r²SCAN+rVV10 gives CdBe<sub>3</sub>STe<sub>3</sub> (space group R3m, #160) a formation energy of -0.5 eV/atom.
PET-OMat-S (machine-learned potential) predicts that CrB-type NbB ((010) in-plane biaxial strain of +3%) (remark: without LO-TO splitting) has a highest zone-center phonon frequency of 543 cm-1.
PET-OMat-S (machine-learned potential) gives PdAuIn<sub>4</sub> (space group P4/mmm, #123) an elastic constant C44 of 28.30 GPa, a Poisson's ratio (Hill average) of 0.306, a longitudinal speed of sound in a polycrystal of 3.164 km/s, a transverse speed of sound in a polycrystal of 1.673 km/s and an elastic Debye temperature of 194.2 K.
DFT (LDA) gives RbZn<sub>4</sub>P<sub>2</sub>As (space group P4/mmm, #123) a formation energy of -0.3 eV/atom.
MACE-MPA-0 (machine-learned potential) gives Rb<sub>2</sub>K<sub>2</sub>OBr<sub>2</sub> (space group I4/mmm, #139) an elastic constant C44 of 5.15 GPa, a Poisson's ratio (Hill average) of 0.279, a longitudinal speed of sound in a polycrystal of 2.903 km/s, a transverse speed of sound in a polycrystal of 1.607 km/s and an elastic Debye temperature of 163.8 K.
PET-OMAD-S+D3(BJ) (machine-learned potential) gives R-Nb<sub>2</sub>O<sub>5</sub> a volume of 14 Å³/atom. In the lab, it shows a volume of 14.64 Å³/atom (diffraction).
DFT-PBEsol predicts that VRh<sub>2</sub>Pd (space group P4/mmm, #123) (remark: without LO-TO splitting) has a highest zone-center phonon frequency of 241 cm-1.
PBEsol+DMFT predicts that Ti<sub>2</sub>PtPd (space group Cmmm, #65) has a largest lasting moment of a d shell in the paramagnet of 0.294 μB, a largest instantaneous moment of a d shell of 1.651 μB and a mass enhancement of the quasiparticles of 1.282.
DFT-r2SCAN gives ZnHg3S2Te2 (space group R3m) (on the lattice of CdHg3S2Te2) a lowest optical phonon at the zone centre (negative if imaginary) of 20.07 cm⁻¹.
DFT-r2SCAN gives MgCdHgS<sub>3</sub> (space group Cm, #8) a calculated smallest direct gap of 1.529 eV.
AM05 predicts that cassiterite (SnO<sub>2</sub>) (applied [001]–[110] shear of +4.5%) has an energy relative to the unstrained cell of 7.035 meV/atom and a shear stress of 4.085 GPa.
DFT (LDA) gives LiKSO<sub>4</sub> (space group I-4, #82) (remark: doubtful: it includes the strain energy of another functional's geometry) a formation energy of -2.2 eV/atom.
DFT-r2SCAN gives BaPdInAl (space group R3m, #160) (remark: doubtful) a resistivity times mean free path, ρλ (along c) of 27.51 10⁻¹⁶ Ω m².
DFT-r2SCAN gives Ba<sub>2</sub>CuAu (space group P6<sub>3</sub>/mmc, #194) a lattice constant a of 4.619 Å, a lattice constant c of 16.59 Å, a density of 5.800 g/cm³, a mean distance to the nearest neighbour of 3.017 Å, a shortest distance from Au to its first shell of neighbours of 2.667 Å and a longest distance from Au to its first shell of neighbours of 2.667 Å.
DFT-r2SCAN predicts that GeHfO<sub>4</sub> (space group P2<sub>1</sub>/c, #14) has a hole mass (harmonic mean over directions) of 1.912 m_e.
PET-MAD-S 1.6 (machine-learned potential) predicts that SrPbP (space group P4/nmm) has a lowest optical phonon at the zone centre (negative if imaginary) of 27.99 cm⁻¹.